First-principles data

formula  space group  case  experimental value  method  result
TaHfC2  P4/mmm  -  -  PBE  density of states within about 0.2 eV of the Fermi energy 0.265 states/eV per atom; average vF 8.083 10⁵ m/s
CuScO2  R-3m  -  CuScO2 (P63/mmc): volume 12.77 Å³/atom (50 K, diffraction)  PET-OMat-S (machine-learned potential)  volume 11.1 Å³/atom
rocksalt SrS  -  uniaxial ε_[111] = +2.4%, ε⊥ = 0  -  PBEsol  harmonic mean of the directional hole effective masses 0.521 m_0; strain energy per atom 3.929 meV per atom; uniaxial stress (+ tensile, − compressive) 2.075 GPa
half-Heusler LiZnAs  -  -  -  PET-OMat-S (machine-learned potential)  volume 17.7 Å³/atom
3C-SiC  F-43m  -1.2% strain applied along the [110] axis  -  PBEsol  softest optical mode frequency at q = 0 (negative if unstable) 788.4 cm^-1
Pt2Si  I4/mmm  under biaxial strain of -1.5% in the (001) plane  Pt2Si (I4/mmm): resistivity 35.2 μΩ cm (film, 295 K, four-point probe)  PBEsol  softest optical mode frequency at q = 0 (negative if unstable) 127.8 cm^-1; 300 K lattice-scattering resistivity in the basal plane 4.548 micro-ohm cm; 300 K lattice-scattering resistivity along c 3.347 micro-ohm cm; electron-phonon coupling strength λ 0.234; electronic mean free path at room temperature 34.39 nm
RuCu2Al  P-3m1  -  -  RPBE  E_form 0.09 eV per atom
GaAl2PAs2  I-4m2  -  -  r²SCAN  harmonic mean of the directional hole effective masses 0.252 m_0
YScNi2Bi2  P-4m2  -  -  PBEsol  ρ 8.953 g/cc; nearest-neighbor distance averaged over all atoms 2.710 Å; mean Y–neighbor distance (4 nearest neighbors) 2.758 Å; mean Sc–neighbor distance (4 nearest neighbors) 2.686 Å
cubic CdSe  F-43m  under biaxial strain of -0.8% in the (001) plane  unstrained CdSe (P63mc): volume 28.05 Å³/atom (diffraction)  vdW-DF-cx  volume 28.5 Å³/atom
ordered Ge0.25Si0.75  P3m1  -  -  GW (G0W0@PBE)  calculated Eg 0.85 eV
D022 NbAl3  I4/mmm  -  -  PBEsol  density of states within about 0.2 eV of the Fermi energy 0.133 states/eV per atom; orientationally averaged unscreened plasma frequency 1.640 eV; free-carrier plasma energy in the ab plane 1.586 eV; intraband plasma energy for polarisation parallel to the c axis 1.743 eV; orientation-averaged ρλ product 73.72 10⁻¹⁶ Ω m²; resistivity–mean free path product in the basal plane 79.00 10⁻¹⁶ Ω m²